{"formula": "BaMgO2 (100)", "sg": "P4/nmm, No. 129", "case": "5.9 Å slab", "xc": "r2SCAN+D4", "electron affinity [eV]": 1.1}
{"formula": "B2 UAs (110)", "case": "9.8 Å slab", "xc": "DFT-LDA", "density of states within about 0.2 eV of the Fermi level [states/eV per atom]": 2.841, "spin polarisation near the Fermi level [%]": 79.09, "largest spin moment on one atom [μB]": 2.378}
{"formula": "Cs2AgRhF6 (110)", "sg": "Fm-3m, No. 225", "case": "9.3 Å slab", "xc": "r2SCAN+SOC", "remark": "doubtful: it includes the strain energy of another functional's geometry", "surface energy [J/m²]": 0.4}
{"formula": "CrFeIr6", "sg": "Pmma", "xc": "DFT (r2SCAN)", "remark": "not the ground state", "volume [Å³ per atom]": 14}
{"formula": "W2CoPt (100)", "sg": "I4/mmm, No. 139", "case": "3.8 Å slab", "xc": "DFT (r2SCAN)", "mean distance to the nearest neighbour [Å]": 2.500, "distance between the film's outermost nuclei [Å]": 2.222, "shortest distance between two atoms [Å]": 2.493}
{"formula": "Ti2TaNb8 (100)", "sg": "C2/m, No. 12", "case": "11.6 Å slab", "xc": "DFT (r2SCAN)", "computed band gap [eV]": 0.0}
{"formula": "ordered Al1.25Ga0.75GeO5", "sg": "P1, No. 1", "xc": "DFT (r2SCAN)", "reflectance at 589 nm [%]": 7.340, "refractive index at 589 nm": 1.743, "extinction coefficient at 589 nm": 0.000, "refractive index at 193 nm": 2.005, "extinction coefficient at 193 nm": 0.274}
{"formula": "V2Ru5Ir", "sg": "Amm2, No. 38", "xc": "hybrid DFT (HSE06)", "density of states within about 0.4 eV of the Fermi level [states/eV per atom]": 0.892}
{"formula": "YInN2", "sg": "Pmmm, No. 47", "xc": "hybrid DFT (HSE06)", "remark": "doubtful: it includes the strain energy of another functional's geometry", "energy of formation [eV per atom]": -0.8}
{"formula": "Fe5CoPd2Pt2", "sg": "Pmm2", "xc": "DFT (PBEsol)", "volume [Å³ per atom]": 13}
{"formula": "AgCuO2 (001)", "sg": "P2_1/c, No. 14", "case": "12.0 Å slab", "xc": "PBEsol+D3", "work function [eV]": 5.6}
{"formula": "WMoIrAg (010)", "sg": "Pmm2, No. 25", "case": "11.2 Å slab", "xc": "v2-sregTM", "density of states within about 0.2 eV of the Fermi level [states/eV per atom]": 0.872}
{"formula": "PtAg3", "case": "(010) film, about 8 Å thick ({110} on the underlying cubic axes), with Au for the outermost Ag", "xc": "DFT-LDA", "work function [eV]": 5.4}
{"formula": "CoGe2", "sg": "I4/mcm", "case": "(101) surface, 7.5 Å film", "xc": "PET-OMat-S (machine-learned potential)", "surface energy [J/m²]": 0.9}
{"formula": "Ba2Zn (110)", "sg": "I4/mmm, No. 139", "case": "8.6 Å slab", "xc": "DFT-LDA", "remark": "doubtful: it includes the strain energy of another functional's geometry", "surface energy [J/m²]": 0.7}
{"formula": "Ba3Sr3Ca (0001)", "sg": "P6_3/m, No. 176", "case": "13.7 Å slab", "xc": "hybrid DFT (HSE06)", "work function [eV]": 2.5}
{"formula": "ordered In0.25Ga0.75N", "sg": "R3m, No. 160", "case": "neutral indium-on-gallium antisite defect (site 2 of 3), supercell size: 32 atoms", "measured": "In0.25Ga0.75N (alloy, P63mc): band gap = 2.55 eV (film, 105 nm, 295 K, optical transmission)", "xc": "DFT (PBEsol)", "computed widest gap near the Fermi level [eV]": 0.546, "computed gap between filled and empty levels [eV]": 0.546}
{"formula": "ordered Ta0.5Nb0.5Se0.25S2.75", "sg": "Pm, No. 6", "xc": "r2SCAN+rVV10", "onset of strong absorption (10 per μm) [eV]": 1.333, "reflectance at 589 nm [%]": 42.37, "refractive index at 589 nm": 4.413, "extinction coefficient at 589 nm": 1.153, "refractive index at 193 nm": 1.764, "extinction coefficient at 193 nm": 2.257}
{"formula": "LiFePb2O6 (010)", "sg": "C2/c, No. 15", "case": "7.9 Å slab", "xc": "hybrid DFT (HSE06)", "remark": "not the ground state", "net moment [μB per atom]": 0.3}
{"formula": "TaMo2BC", "sg": "Pmc2_1, No. 26", "xc": "PET-MAD-S 1.6 (machine-learned potential)", "bulk modulus [GPa]": 282}
{"formula": "NiNb2S4Se2", "sg": "C2/m, No. 12", "xc": "rVV10", "volume [Å³ per atom]": 20}
{"formula": "Pb2SnSTe2", "sg": "P-3m1, No. 164", "xc": "hybrid DFT (HSE06)", "computed band gap [eV]": 0.6}
{"formula": "Mg3Hf2", "sg": "R-3m, No. 166", "case": "neutral magnesium-site vacancy (next to 12 Mg), supercell size: 35 atoms", "xc": "DFT (r2SCAN)", "density of states within about 0.4 eV of the Fermi level [states/eV per atom]": 0.559}
{"formula": "MgMn2P2O8F2", "sg": "P-1, No. 2", "case": "neutral manganese-site vacancy (site 2 of 2), supercell size: 30 atoms", "xc": "hybrid DFT (HSE06)", "computed widest gap near the Fermi level [eV]": 0.992, "computed gap between filled and empty levels [eV]": 0.140, "net spin moment of the cell [μB]": 3, "largest spin moment on one atom [μB]": 3.455}
{"formula": "ordered HfSn0.5Ge0.5O4", "sg": "I-4m2, No. 119", "xc": "mBEEF", "remark": "doubtful: it includes the strain energy of another functional's geometry", "energy of formation [eV per atom]": -2.7}
{"formula": "Zr4NiSi4", "sg": "C2/m, No. 12", "case": "neutral silicon-site vacancy (9-fold site), 27-atom supercell, elemental reference states", "xc": "r2SCAN+SOC", "remark": "doubtful: it includes the strain energy of another functional's geometry", "defect formation energy [eV]": 3.1}
{"formula": "RhNi2Te6 (10-10)", "sg": "P-31m, No. 162", "case": "11.6 Å slab", "xc": "DFT (r2SCAN)", "remark": "doubtful: the cells may differ in a second way, such as a distortion that only some of them made, so their differences needn't come from the stated change", "density of states within about 0.2 eV of the Fermi level [states/eV per atom]": 0.411}
{"formula": "TiNb4", "sg": "C2/m", "case": "(110) surface, 13.0 Å film", "xc": "PET-OMAD-S (machine-learned potential)", "surface energy [J/m²]": 2.2}
{"formula": "LaCu2BiO2Se2", "sg": "P4mm, No. 99", "case": "indium substituting for bismuth, sublattice concentration 1/4", "xc": "DFT (r2SCAN)", "lattice constant a [Å]": 3.981, "lattice constant c [Å]": 8.893, "mean distance from the doped site to its 4 nearest neighbours [Å]": 2.235, "change in volume per atom [%]": -0.697}
{"formula": "Ca2AuGa (110)", "sg": "P4/mmm, No. 123", "case": "10.1 Å slab", "xc": "DFT (r2SCAN)", "computed band gap [eV]": 0.0}
{"formula": "U4ReOsAl6", "sg": "P-3m1", "case": "(10-10) surface, 9.0 Å film", "xc": "DFT (PBEsol)", "remark": "doubtful: the cells may differ in a second way, such as a distortion that only some of them made, so their differences needn't come from the stated change", "net moment [μB per atom]": 0.2}
{"formula": "PdNiCu2 (11-20)", "sg": "R-3m, No. 166", "case": "7.8 Å slab", "xc": "AM05", "remark": "doubtful: it includes the strain energy of another functional's geometry", "surface energy [J/m²]": 2.3}